Na5Li3 (space group Im-3m) by AM05 => theoretical band gap 0.00 eV
WMoPt4 (space group P4/mmm) by PET-OMAD-S (machine-learned potential) => bulk modulus 271 GPa
HfZrMn3Ge4 (space group Fmm2) by MACE-MPA-0 (machine-learned potential) => bulk modulus 118 GPa
Mn3Sb2 (space group R-3m) by SevenNet-l3i5 (machine-learned potential) => bulk modulus 99 GPa
Sr2V2O7(110) surface (space group C2/m), t_film = 17.6 Å by DFT (r2SCAN) => theoretical smallest direct gap 3.684 eV [observed: bulk Sr2V2O7 (P-1): band gap 2.97 eV (powder, UV-visible absorption edge)]
Ga2In2B2AsSb5 (space group Pmm2) by HSE12s => theoretical band gap 0.33 eV
CdHgSSe (space group Pm), Bi on the Cd site (site 1 of 2), 1 of 8 replaced by r2SCAN+SOC (remark: doubtful: it includes the strain energy of another functional's geometry) => substitution energy 2.29 eV
Ag3PO3 (space group R3c) by HSE06@PBE => theoretical band gap 1.95 eV